Simulation summary

hafnium zirconium gallium nitride Hf₅ZrGa₂N₂ (space group #38), lattice fixed to that of ZrV₅Ga₂N₂ by PET-MAD-S 1.6 (machine-learned potential) -> lowest optical phonon frequency at Γ (imaginary shown as negative) 96.13 cm⁻¹
NbMo2Cu (space group P4/mmm) by HSE -> lowest optical phonon frequency at Γ (imaginary shown as negative) 169.3 cm⁻¹
sodium tetrahydridogallate (space group #63) by GGA-PBEsol -> volume per atom 13 Å³ per atom [experiment: volume 13.32 Å³/atom (diffraction)]
CaPdRuSi2 (space group F222) by r²SCAN -> near-Fermi-level density of states (DOS, window half-width ≈ 0.4 eV) 0.372 states/eV per atom, maximum zone-centre phonon frequency ω_max of the modelled cell 403.8 cm⁻¹
ZrFe₄Au intermetallic (space group #216), (001) in-plane biaxial strain of -0.5% by r²SCAN -> near-Fermi-level density of states (DOS, window half-width ≈ 0.2 eV) 0.442 states/eV per atom, spin polarization near EF -20.26 %, largest on-site spin moment 2.644 μ_B, E_strained − E_unstrained 0.527 meV per atom, mean biaxial stress (tension positive) -1.276 GPa
LaCd₅ intermetallic (space group #191) by PET-OMat-S (machine-learned potential) (remark: without LO-TO splitting) -> ω_max(Γ) 175 cm⁻¹
Fe2Co3Ge (space group P-3m1), -3% uniaxial strain along [0001] by r²SCAN -> near-Fermi-level density of states (DOS, window half-width ≈ 0.2 eV) 0.251 states/eV per atom, spin polarization near EF 15.79 %, largest on-site spin moment 3.132 μ_B, E_strained − E_unstrained 12.36 meV per atom, σ_uniaxial (tensile > 0) -11.81 GPa
magnesium manganese mercury telluride Mg₂MnHgTe₄ (space group #156) by GGA-PBEsol (remark: not the ground state) -> bulk modulus K 39 GPa
AuIn intermetallic (space group #194) by DFT-LDA -> near-Fermi-level density of states (DOS, window half-width ≈ 0.2 eV) 0.409 states/eV per atom, mean magnitude of the group velocity on the Fermi surface 10.48 10⁵ m/s
ZrNiCuZn intermetallic (space group #216) by r2SCAN+rVV10 -> near-Fermi-level density of states (DOS, window half-width ≈ 0.2 eV) 0.735 states/eV per atom, mean magnitude of the group velocity on the Fermi surface 3.647 10⁵ m/s
Cs2SnHgBr6 (space group R-3), +2.4% biaxial strain in the (0001) plane by HSE -> a 8.310 Å, lattice constant c 19.16 Å, density 4.627 g cm⁻³, ⟨dNN⟩ 3.060 Å, shortest Cs–neighbor distance in the first coordination shell 3.864 Å, longest Cs–X distance (X = first-shell neighbor) 4.448 Å
Y₃SiC (space group #221), lattice fixed to that of Sc₃SiC by GGA-PBEsol -> lowest optical phonon frequency at Γ (imaginary shown as negative) 137.2 cm⁻¹
magnesium scandium aluminum oxide MgScAlO₄ (space group #74) by PET-MAD-S 1.6 (machine-learned potential) -> volume per atom 11 Å³ per atom
AgTeO₃ (space group #11) by HSEsol -> calculated bandgap 2.8 eV
gold indium bismuth antimonide Au₂In₂BiSb (space group #115) by HSE -> lowest optical phonon frequency at Γ (imaginary shown as negative) 42.73 cm⁻¹
Cu3Au-type Mn₃Pt, +1.2% uniaxial strain parallel to [110] by DFT-LDA -> calculated bandgap 0.0 eV [experiment: unstrained Mn3Pt (cubic L1_2, Pm-3m): band gap 0 eV (metallic, no gap)]
zinc dioxide (space group #205), (001) in-plane biaxial strain of -4.5% by GGA-PBEsol -> calculated bandgap 2.1 eV [experiment: ZnO2 (Pa-3): band gap 4.6 eV (nanostructure, optical absorption)]
Al₅N₃P₂ (space group #166) by AM05 -> near-Fermi-level density of states (DOS, window half-width ≈ 0.2 eV) 0.177 states/eV per atom
cesium potassium silver antimonide Cs₃K₂AgSb₂ (space group #166), (0001) in-plane biaxial strain of -4.5% by r2SCAN+SOC -> E_strained − E_unstrained 23.25 meV per atom, mean biaxial stress (tension positive) -2.166 GPa
Ru₂Cu intermetallic (space group #139) by r²SCAN -> bulk resistivity at room temperature 7 μΩ cm
SnCdS2 (space group P3m1) by HSE -> calculated minimum direct energy gap 1.654 eV
Ir₅Pt₃ intermetallic (space group #123) by HSE (remark: without LO-TO splitting) -> ω_max(Γ) 204 cm⁻¹
hafnium niobium nitride Hf₂NbN (space group #65) by MACE-MPA-0 (machine-learned potential) -> volume per atom 16 Å³ per atom
tetragonal Sr₂CaWO₆ by GGA-PBEsol -> formation energy -2.9 eV per atom
barium molybdenum tungsten oxide Ba₆MoWO₁₂ (space group #148) by GGA-PBEsol -> GH 23.31 GPa, polycrystalline Young's modulus (Hill) 64.30 GPa, elastic tensor component C11 130.2 GPa, elastic tensor component C12 67.04 GPa, elastic tensor component C13 71.89 GPa, elastic tensor component C33 116.0 GPa
Li₂YAlSeS₃ (space group #6) by GW (G₀W₀@r2SCAN) -> calculated minimum direct energy gap 3.176 eV
NbZrS₃Te (space group #156) by HSE06+D3(BJ) -> bulk modulus K 49 GPa
yttrium scandium aluminum nitride YScAl₂N₄ (space group #12) by r²SCAN -> lowest optical phonon frequency at Γ (imaginary shown as negative) 183.8 cm⁻¹, orientationally averaged electronic relative permittivity εr,∞ 7.150, n∞ (orientational average) 2.674
magnesium dibromide (space group #166), lattice fixed to that of MgCl₂ by HSE06+D3(BJ) -> calculated minimum direct energy gap 6.136 eV [experiment: unstrained MgBr2 (P-3m1): band gap 8.2 eV]
SrMg₂Rh intermetallic (space group #160) by SevenNet-l3i5 (machine-learned potential) -> bulk modulus K 37 GPa
Zn₅Se₂Te₃ (space group #119) by GGA-PBEsol (remark: without LO-TO splitting) -> ω_max(Γ) 215 cm⁻¹
Al₄SnAs₂Se (space group #121) by HSE -> maximum zone-centre phonon frequency ω_max of the modelled cell 369.9 cm⁻¹